PBE predicts that Pt<sub>2</sub>Co<sub>21</sub>B<sub>6</sub> (Fm-3m, no. 225) has a density of states within about 0.4 eV of the Fermi energy of 1.150 states/eV per atom, a near-E<sub>F</sub> spin polarization of -54.15 % and a largest single-site spin moment (m<sub>max</sub>) of 1.682 μB.

PBE+D3(BJ) predicts that NbMoSe<sub>2</sub>Te<sub>2</sub> (Pm, no. 6) has an E<sub>form</sub> of -0.51 eV atom⁻¹.

rev-vdW-DF2 gives MoReTe<sub>4</sub> (Cm, no. 8) an average volume per atom of 25.8 A^3/atom.

PBEsol gives NiAg (Cmmm, no. 65) (remark: doubtful) a density of states within about 0.2 eV of the Fermi energy of 1.016 states/eV per atom and a near-E<sub>F</sub> spin polarization of -34.30 %.

PBEsol gives zinc blende CuF a mean Fermi velocity ⟨v<sub>F</sub>⟩ of 1.126 10⁵ m/s.

r2SCAN gives Zn<sub>5</sub>S<sub>3</sub>SeTe (Imm2, no. 44) an a of 3.967 Å, a lattice parameter b of 3.968 Å, a unit-cell parameter c of 27.73 Å, a mass density of 4.791 g/cc, a mean nearest-neighbor separation of 2.400 Å and a min. S–1NN distance of 2.358 Å.

r2SCAN gives HfZr<sub>6</sub>TiN<sub>8</sub> (P2/m, no. 10) an average volume per atom of 11.7 A^3/atom.

PET-OMAD-S (machine-learned potential) predicts that BeCd<sub>2</sub>Se<sub>2</sub>Te (P3m1, no. 156) has a bulk modulus B of 53 GPa.

PET-MAD-S 1.6 (machine-learned potential) predicts that ordered NbAs<sub>0.25</sub>P<sub>0.75</sub> (C2, no. 5) (-2% (010) biaxial strain) has an average volume per atom of 16.1 A^3/atom.

PBE+D3(BJ) predicts that beta-BiI (C2/m, no. 12) (+1.5% (001) biaxial strain) has an average volume per atom of 40.2 A^3/atom. Experiment gives unstrained BiI (C2/m) a volume of 39.78 Å³/atom (diffraction).

MACE-MPA-0+D3(BJ) (machine-learned potential) gives Hf<sub>2</sub>ZrS<sub>5</sub>Se (P3m1, no. 156) (+1.5% (0001) biaxial strain) an E<sub>strain</sub> of 5.064 meV atom⁻¹ and an average of the two in-plane principal stresses (tension taken as positive) of 2.355 GPa.

MACE-MPA-0 (machine-learned potential) predicts that GaAlS3 (Cm) has an average volume per atom of 19.6 A^3/atom.

rigid-ion Morse (force field) predicts that BaSrTi2O6 (Fm-3m) (+1.5% biaxial strain in the (110) plane) has an average volume per atom of 12.7 A^3/atom.

HSE06 gives a nanosheet of ordered SnS<sub>1.5</sub>Se<sub>0.5</sub> (uniaxial strain of +1.5% parallel to the shortest primitive vector) an electron affinity χ of 5.10 eV.

PET-OMAD-S (machine-learned potential) gives Ag<sub>6</sub>AlSb (Pmm2, no. 25) a bulk modulus B of 96 GPa.

rSCAN gives Li<sub>2</sub>TaNbO<sub>6</sub> (R3, no. 146) (at a pressure of 5 GPa) a calculated band gap of 4.49 eV.

MACE-MPA-0 (machine-learned potential) predicts that Sr<sub>3</sub>V<sub>2</sub>O<sub>8</sub> (R-3m, no. 166) has an average volume per atom of 14.7 A^3/atom. When Sr3V2O8 (R-3m) is measured, the volume is 14.10 Å³/atom (diffraction).

LDA gives wurtzite SiC (ε_[0001] = -1%, uniaxial) a lowest ω<sub>opt</sub>(Γ) (< 0 if imaginary) of 264.0 1/cm.

vdW-DF-cx gives cubic diamond (C) (+3.6% (001) biaxial strain) (remark: without LO-TO splitting) a highest phonon wavenumber at q = 0 (without LO–TO splitting) of 1240 1/cm. In experiments on unstrained C (diamond, Fd-3m), the highest zone-centre phonon is 1332 cm⁻¹ (single crystal, Raman).

PBEsol gives Sn4SSe2Te (Pmmm) (+4.5% shear strain between [001] and [010]) a calculated band gap of 0.00 eV.

r2SCAN predicts that CsLiZnF<sub>4</sub> (P4/mmm, no. 123) has a mass density of 4.133 g/cc, a mean nearest-neighbor separation of 2.162 Å, an a of 4.037 Å, a unit-cell parameter c of 6.933 Å and an average Zn-site bond length (6 nearest neighbors) of 1.996 Å.

r²SCAN+D3(BJ) gives ZnSiN2 (P-6m2) (remark: doubtful) a density of states within about 0.2 eV of the Fermi energy of 0.057 states/eV per atom.

PBEsol gives LaYGa<sub>2</sub>O<sub>6</sub> (P4/mmm, no. 123) (constrained to the LaYAl<sub>2</sub>O<sub>6</sub> lattice) a calculated lowest direct bandgap of 2.971 eV.

HSEsol predicts that La2PbHfO6 (R-3) (at 8 GPa) has a calculated lowest direct bandgap of 3.335 eV.

r²SCAN+D3(BJ) predicts that beta-Ge<sub>3</sub>N<sub>4</sub> (+3% (0001) biaxial strain) has a lowest ω<sub>opt</sub>(Γ) (< 0 if imaginary) of 113.4 1/cm, an average electronic part of the relative permittivity of 4.966 and a long-wavelength index of refraction (isotropic average) of 2.228. Measurements on unstrained Ge3N4 (Fd-3m) find a refractive index of 2.4 (Brillouin scattering combined with laser ultrasonics).

PET-OMat-S (machine-learned potential) gives Ti3Mo3Al2C4 (P3m1) (at 2.5 GPa) an average volume per atom of 12.4 A^3/atom.

r²SCAN+D3(BJ)-ATM predicts that CuScSbCl (R3m) has a mean Fermi velocity ⟨v<sub>F</sub>⟩ of 6.784 10⁵ m/s.

HSEsol predicts that a nanosheet of CuInSe<sub>2</sub> has a calculated band gap of 2.05 eV.

SevenNet-0 (machine-learned potential) predicts that ordered W<sub>0.5</sub>Mo<sub>0.5</sub>O<sub>3</sub> (P4cc, no. 103) (ε_[001] = -0.75%, uniaxial) has an E<sub>strain</sub> of 0.385 meV atom⁻¹ and a σ<sub>uniaxial</sub> (tensile > 0) of -1.181 GPa.

r2SCAN predicts that Ti<sub>3</sub>Al (P6<sub>3</sub>/mmc, no. 194) has an average volume per atom of 16.6 A^3/atom. As measured, it has a volume of 16.72 Å³/atom (300 K, diffraction).

PBE+U predicts that CsBe3NiF9 (P-6c2) has a largest single-site spin moment (m<sub>max</sub>) of 1.860 μB.

r2SCAN gives SrSc<sub>2</sub>B<sub>2</sub>O<sub>7</sub> (R32, no. 155) a mass density of 2.591 g/cc, a mean nearest-neighbor separation of 1.605 Å, an a of 5.136 Å, a unit-cell parameter c of 26.19 Å and an average Sr-site bond length (6 nearest neighbors) of 2.554 Å.